v2-sregTM gives rhombohedral Ag1 Mg1 Pt3 Si1 in R3m a calculated band-gap energy of 0.00 eV.
MVS gives monoclinic As2 Bi1 Ga1 Se2 Te4 in Pm (on the lattice of BiAs2SbSe2Te4) a calculated min. direct gap of 0.317 eV.
PET-OMat-S+D3(BJ) (machine-learned potential) predicts that trigonal S4 Se6 Sn4 Zr1 in P3m1 has a shear modulus (VRH average) of 18.15 GPa, an aggregate Young's modulus Y (VRH) of 45.35 GPa, an elastic constant C11 of 105.9 GPa, an elastic constant C12 of 30.62 GPa, an elastic constant C13 of 13.48 GPa and an elastic constant C33 of 22.85 GPa.
rev-vdW-DF2 gives rhombohedral Ge6 Se3 Sn1 Te4 in R3m (+0.75% biaxial strain in the (0001) plane) a hole effective mass (harmonic mean over directions) of 0.877 m0, an energy difference ΔE with respect to the unstrained lattice of 0.727 meV/atom and an average in-plane stress (tensile positive) of 0.644 GPa.
DD-r2SCANH gives monoclinic As3 Li1 O8 in C2/m (-1.5% biaxial strain in the (001) plane) a calculated min. direct gap of 4.694 eV.
rVV10 predicts that monoclinic ordered Hf0.5Zr0.5Se1.75Te0.25 in Cm (at 6 GPa) has a calculated band-gap energy of 0.00 eV.
r2SCAN+rVV10 gives monoclinic Ge1 Pd1 Se4 in P2/m (+3% biaxial strain in the (100) plane, other dimensions held) a calculated band-gap energy of 0.00 eV.
r2SCAN+rVV10 predicts that ZnNi2Br6 in P-31m has a bulk modulus of 27 GPa.
r²SCAN predicts that trigonal P1 Sb2 Y3 in P-3m1 (+1.5% biaxial strain in the (0001) plane) has a cell length a of 4.303 Å, a c of 10.43 Å, a mass per unit volume of 5.374 g/cm³, a mean nearest-neighbour distance of 3.002 Å, a shortest bond length from P to its first coordination sphere of 2.923 Å and a maximum distance from P to its first-shell neighbors of 2.923 Å.
Stillinger-Weber (force field) gives triclinic ordered Zn0.2Cd0.8S0.8Se0.2 in P1 (-1.5% uniaxial strain along [010], other dimensions held) an energy difference ΔE with respect to the unstrained lattice of 2.011 meV/atom and a uniaxial stress (+ tensile, − compressive) of -1.779 GPa.
GGA-PBEsol gives tetragonal Co5 Ti3 in P4/mmm (remark: doubtful: two programs disagree under PBEsol) a net magnetization of 0.52 μB/atom.
PET-OMat-S (machine-learned potential) gives orthorhombic C3 Mo1 Si2 in Cmc2_1 an average volume per atom of 11.3 Å^3/atom.
PET-OMAD-S (machine-learned potential) gives tetragonal ordered K0.5Na0.5AlGe in P4mm (at 2 GPa) an average volume per atom of 21.9 Å^3/atom.
SCAN predicts that rhombohedral Au1 Ba2 Rh1 in R3m (remark: doubtful: it includes the strain energy of another functional's geometry) has a ΔE_f of -0.49 eV atom⁻¹.
BEEF-vdW predicts that monoclinic Cu1 Ga1 Pd4 in C2/m has an average volume per atom of 15.0 Å^3/atom.
PET-OMat-S (machine-learned potential) gives In4Al2Sb3As3 in P-4m2 (+1.2% biaxial strain in the (001) plane) an energy difference ΔE with respect to the unstrained lattice of 1.787 meV/atom and an average in-plane stress (tensile positive) of 0.753 GPa.
LDA predicts that C26H16Te2 in P2/c (remark: doubtful: it includes the strain energy of another functional's geometry) has a ΔE_f of 0.10 eV atom⁻¹.
HSE06 gives orthorhombic Ir1 Mo1 Nb2 O8 in Imm2 a maximum site-projected spin moment of 0.892 Bohr magnetons.
HSE06 predicts that CaCu4In in F-43m has a density of electronic states g(E) within roughly 0.2 eV on either side of the Fermi level of 0.328 states/eV per atom.
GGA-PBEsol predicts that hexagonal Cr1 N1 V2 in P6_3/mmc has an average volume per atom of 10.7 Å^3/atom.
HSE06+D3 gives C16H11BrO in P21/c (at 1.5 GPa) an average volume per atom of 9.6 Å^3/atom. In the lab, C16H11BrO (P21/c) at ambient pressure shows a volume of 10.64 Å³/atom (153 K, diffraction).
SevenNet-l3i5 (machine-learned potential) predicts that cubic Co1 Ni1 Ru6 in Pm-3 has an average volume per atom of 13.3 Å^3/atom.
SOGGA11-X predicts that C12H10P2Te2 in P1 (at 6 GPa) has a calculated min. direct gap of 2.556 eV.
HSE06 predicts that TaRuCu3Pt in Cm (Cm order with 42% unlike pairs) (remark: doubtful: it includes the strain energy of another functional's geometry) has an energy relative to the R3m ordering of 1.742 meV/atom.